{"compound": "CuGaTe2 (copper gallium ditelluride)", "space_group": "R-3m, #166", "method": "PET-MAD-S 1.6 (machine-learned potential)", "V/N [Å^3/atom]": 22.7}
{"compound": "Cr3GaP", "space_group": "Pm-3m, #221", "method": "HSE06", "maximum site-projected spin moment [μ_B]": 3.223}
{"compound": "CsCl-type RuSi", "space_group": "Pm-3m", "method": "LDA", "ΔE_f [eV/atom]": -0.70, "measured": "RuSi (phase not stated): formation enthalpy = -84.5 kJ/mol (298 K)"}
{"compound": "W3MoO12", "space_group": "I4mm, #107", "system": "+0.8% uniaxial strain parallel to [001]", "method": "r2SCAN", "strain-induced change in total energy [meV per atom]": 0.261, "stress along the uniaxial loading direction (positive for tension) [GPa]": 0.987}
{"compound": "Mo3C2", "space_group": "P63/mmc, #194", "system": "pressurized to 8 GPa", "method": "PBEsol", "lattice parameter along the a axis [angstrom]": 3.029, "lattice parameter c [angstrom]": 14.54, "mass density [g/cc]": 8.961, "mean nearest-neighbour distance [angstrom]": 2.076, "mean distance between the Mo site and its first-shell neighbors [angstrom]": 2.115, "measured": "Mo3C2 (η, hexagonal, P63/mmc) at ambient pressure: a = 3.01 Å"}
{"compound": "MoCo2Ni", "space_group": "Pmm2, #25", "method": "PBE", "ΔE_f [eV/atom]": 0.05}
{"compound": "Y2Sc2InN5", "space_group": "R3m, #160", "method": "LDA", "remark": "doubtful: it includes the strain energy of another functional's geometry", "ΔE_f [eV/atom]": -1.93}
{"compound": "Ta2PtCu", "space_group": "P4/mmm, #123", "method": "LDA", "density of states within about 0.2 eV of the Fermi energy [states/eV per atom]": 0.926}
{"compound": "InGaPSb", "space_group": "Pmm2, #25", "system": "+1.6% biaxial strain in (010), no Poisson relaxation", "method": "PET-MAD-S 1.6 (machine-learned potential)", "remark": "without LO-TO splitting", "highest Γ-point phonon frequency [cm-1]": 291}
{"compound": "WZ indium monophosphide", "system": "+2% biaxial strain in (0001), no Poisson relaxation", "method": "PET-OMAD-S+D3(BJ) (machine-learned potential)", "strain-induced change in total energy [meV per atom]": 9.616, "mean in-plane stress (negative in compression) [GPa]": 3.003}
{"compound": "rock-salt stannous sulfide", "method": "PBEsol", "polycrystalline longitudinal elastic wave velocity v_l [km s⁻¹]": 4.481, "transverse wave speed c_T in a polycrystalline solid [km s⁻¹]": 2.522, "θ_D from elastic constants [K]": 291.3, "measured": "SnS (Pnma): longitudinal speed of sound = 3715 m/s (ultrasonic pulse echo), transverse speed of sound = 1701 m/s, or 1.701 km/s (ultrasonic pulse echo); SnS (phase not stated): Debye temperature = 270 K (80 K)"}
{"compound": "BPO4", "space_group": "C2", "method": "PBEsol", "mass density [g/cc]": 2.808, "mean nearest-neighbour distance [angstrom]": 1.441, "lattice parameter along the a axis [angstrom]": 7.468, "b-axis length [angstrom]": 4.894, "lattice parameter c [angstrom]": 10.27, "conventional unit cell angle β [deg]": 91.45, "measured": "BPO4 (I-4): density = 2.81 g/cm³"}
{"compound": "rutile manganous fluoride", "space_group": "P42/mnm, #136", "method": "PET-OMat-S (machine-learned potential)", "remark": "without LO-TO splitting", "highest Γ-point phonon frequency [cm-1]": 450, "measured": "highest zone-centre phonon = 480.5 cm⁻¹ (rutile, antiferromagnetic, 5 K, Raman scattering)"}
{"compound": "Mo3NbS4Se4", "space_group": "P3m1, #156", "method": "PBE+D3(BJ)", "V/N [Å^3/atom]": 18.8}
{"compound": "Sr2MgWO6 (strontium magnesium tungstate)", "space_group": "I4/m, #87", "system": "+2% biaxial strain in (001), no Poisson relaxation", "method": "PET-OMat-S (machine-learned potential)", "remark": "without LO-TO splitting", "highest Γ-point phonon frequency [cm-1]": 785, "measured": "unstrained Sr2MgWO6 (I4/m): highest zone-centre phonon = 857 cm⁻¹ (powder, Raman)"}
{"compound": "TaNbW2S4Se4", "space_group": "P-6m2, #187", "method": "GFN1-xTB (tight binding)", "V/N [Å^3/atom]": 17.4}
{"compound": "Sb2Te3 (diantimony tritelluride)", "system": "freestanding sheet", "method": "HSE06", "calculated band-gap energy [eV]": 1.05}
{"compound": "CoMg", "space_group": "P-6m2, #187", "method": "PBEsol", "density of states within about 0.2 eV of the Fermi energy [states/eV per atom]": 1.277, "⟨v_F⟩ [10⁵ m/s]": 2.467, "spin polarisation in the vicinity of the Fermi level [%]": -64.03, "maximum site-projected spin moment [μ_B]": 1.382}
{"compound": "VSnSe4", "space_group": "P-3m1, #164", "system": "biaxially strained by -2.4% in the (0001) plane", "method": "LDA", "remark": "doubtful: the average over energy may be far from the value at the Fermi level itself, and can even change the other way", "density of states within about 0.2 eV of the Fermi energy [states/eV per atom]": 0.454}
{"compound": "Ba2CaMoO6", "space_group": "Fm-3m, #225", "system": "biaxially strained by -3% in the (001) plane", "method": "PBE", "static dielectric constant ε_0": 75.6}
{"compound": "MoW3Te8", "system": "freestanding sheet", "method": "PBEsol", "ionization energy [eV]": 4.81}
{"compound": "Ga4P2AsSb", "space_group": "Pmm2, #25", "system": "biaxially strained by -1% in the (100) plane", "method": "PBE", "electron effective mass m* [m_e]": 0.04}
{"compound": "Pb2ZrTiO6 (lead zirconate titanate 50/50)", "space_group": "P4mm, #99", "system": "biaxially strained by -3% in the (001) plane", "method": "PBEsol", "lattice parameter along the a axis [angstrom]": 3.869, "lattice parameter c [angstrom]": 9.075, "mass density [g/cc]": 7.939, "mean nearest-neighbour distance [angstrom]": 2.038, "minimum distance from Ti to its nearest neighbors [angstrom]": 1.751, "d_max from Ti to its first coordination shell [angstrom]": 1.751}
{"compound": "MgCd2ZnS4", "space_group": "P3m1, #156", "method": "HSE06@PBE", "calculated band-gap energy [eV]": 2.69}
{"compound": "PbGeP2", "space_group": "P3m1", "system": "-3.6% biaxial strain in the (0001) plane", "method": "LDA", "calculated band-gap energy [eV]": 0.00}
{"compound": "β′-AgZn", "space_group": "Pm-3m", "method": "PBE", "lattice parameter along the a axis [angstrom]": 3.184, "mass density [g/cc]": 8.914, "mean nearest-neighbour distance [angstrom]": 2.757, "minimum distance from Ag to its nearest neighbors [angstrom]": 2.757, "d_max from Ag to its first coordination shell [angstrom]": 2.757, "measured": "a = 3.156 Å (CsCl type)"}
{"compound": "rock-salt lutetium monosulfide", "method": "r²SCAN+D3(BJ)", "density of states within about 0.2 eV of the Fermi energy [states/eV per atom]": 0.397, "⟨v_F⟩ [10⁵ m/s]": 9.756}
{"compound": "BaCaF4", "space_group": "P4/mmm, #123", "method": "HSE06@PBE", "calculated minimum vertical band gap [eV]": 8.603}
{"compound": "CaCuOS", "space_group": "Pmmm, #47", "system": "pressurized to 10 GPa", "method": "PBEsol", "V/N [Å^3/atom]": 14.5}
{"compound": "B1 lanthanum monosulphide", "method": "PBEsol", "C44 [GPa]": 23.22, "VRH Poisson's ratio": 0.292, "polycrystalline longitudinal elastic wave velocity v_l [km s⁻¹]": 5.057, "transverse wave speed c_T in a polycrystalline solid [km s⁻¹]": 2.740, "θ_D from elastic constants [K]": 313.7, "measured": "Debye temperature = 276 K (NaCl type, calorimetric, from specific heat at helium temperatures)"}
{"compound": "tetragonal germanium disulphide", "space_group": "I-42d, #122", "method": "PBE+D3(BJ)", "C33 [GPa]": 50.26, "C44 [GPa]": 32.43, "VRH Poisson's ratio": 0.226, "polycrystalline longitudinal elastic wave velocity v_l [km s⁻¹]": 3.790, "transverse wave speed c_T in a polycrystalline solid [km s⁻¹]": 2.256, "θ_D from elastic constants [K]": 261.9, "measured": "GeS2 (amorphous): Debye temperature = 170 K (low-temperature limit)"}
{"compound": "W2Mo2S3Se5", "space_group": "P3m1, #156", "system": "biaxially strained by +1.6% in the (0001) plane", "method": "HSE06@PBE", "calculated band-gap energy [eV]": 0.91}